Calculated properties

[DFT (PBEsol)] orthorhombic RuB2, (100) in-plane biaxial strain of +1%: volume = 9 Å3/atom [measured: unstrained RuB2 (Pmmn): volume = 8.97 Å³/atom (diffraction)]
[DFT (PBEsol)] CMo2 [P-3m1], +1.5% biaxial strain in the (10-10) plane: volume = 12 Å3/atom
[N12] BaMnGa2Ge [P4/mmm, #123]: volume = 20 Å3/atom
[DFT (PBEsol)] MgCu2HfTe4 [I-42m, #121]: volume = 29 Å3/atom
[DFT (PBEsol)] Cd3HgS2Se2 [Pmm2, #25]: volume = 27 Å3/atom
[r2SCAN meta-GGA] Hg2ZnSSe2 [Cm, #8]: volume = 26 Å3/atom
[r2SCAN+rVV10] SrNi2Si2 [I4/mmm, #139]: volume = 16 Å3/atom
[DFT (PBEsol)] AuAg3 [Pmm2, #25]: volume = 17 Å3/atom
[r2SCAN meta-GGA] AuCNS [R3m, #160]: volume = 21 Å3/atom
[r2SCAN meta-GGA] Rb3AuCl2 [Immm, #71]: volume = 38 Å3/atom
[r2SCAN meta-GGA] rock-salt TiC [Fm-3m, #225]: volume = 10 Å3/atom [measured: volume = 10.13 Å³/atom (diffraction)]
[rVV10] Sc2SeTe2 [R-3m, #166]: volume = 28 Å3/atom
[PET-OMat-S (machine-learned potential)] SrSnV2O8 [P-3m1, #164]: volume = 16 Å3/atom
[HSE06 hybrid DFT] Fe3MnB2 [Fmm2, #42]: volume = 10 Å3/atom
[DFT (PBEsol)] In4AlP4Sb [Imm2, #44]: volume = 26 Å3/atom
[DFT (PBEsol)] Ta6TiVCo4 [Amm2]: volume = 15 Å3/atom
[r2SCAN+rVV10] Hg4SSe3 [Pm]: volume = 28 Å3/atom
[r2SCAN meta-GGA] MgCdZn4Se6 [Pmm2, #25]: volume = 24 Å3/atom
[DFT-LDA] MgZn4SeTe4 [Imm2, #44]: volume = 28 Å3/atom
[PET-OMat-S (machine-learned potential)] Bi2Ti4O11 [C2/m], -1% biaxial strain in the (001) plane: volume = 12 Å3/atom [measured: unstrained Bi2Ti4O11 (C2/m): volume = 12.24 Å³/atom (diffraction)]
[AM05] MgPd5As [P4/mmm, #123]: volume = 16 Å3/atom
[GFN1-xTB (tight binding)] PtS [P42/mmc, #131], uniaxially strained by +1% along [100]: volume = 19 Å3/atom [measured: unstrained PtS (P42/mmc): volume = 18.36 Å³/atom (diffraction)]
[r2SCAN0] CsRbC2N2 [Pmm2, #25]: volume = 29 Å3/atom
[PET-OMat-S (machine-learned potential)] MgHg3ZnTe5 [R3m, #160], under an applied pressure of 1.5 GPa: volume = 34 Å3/atom
[r2SCAN+D3(BJ)-ATM] Cd4Zn2STe5 [P3m1]: volume = 31 Å3/atom
[SevenNet-0+D3(BJ) (machine-learned potential)] InAl3Ga3P4Sb3 [Cm], -3% biaxial strain in the (001) plane: volume = 23 Å3/atom
[r2SCAN meta-GGA] CSi4 [I-4m2, #119]: volume = 16 Å3/atom
[r2SCAN meta-GGA] LiYPdSn [F-43m, #216]: volume = 19 Å3/atom
[r2SCAN+SOC] Ge3Si2C [P3m1, #156]: volume = 18 Å3/atom
[DFT (PBEsol)] Zn4Si [I-42m, #121]: volume = 17 Å3/atom
[r2SCAN meta-GGA] CsRbK2OI2 [I4mm, #107]: volume = 39 Å3/atom
[GFN1-xTB (tight binding)] Ga4NPAs2 [Amm2, #38]: volume = 21 Å3/atom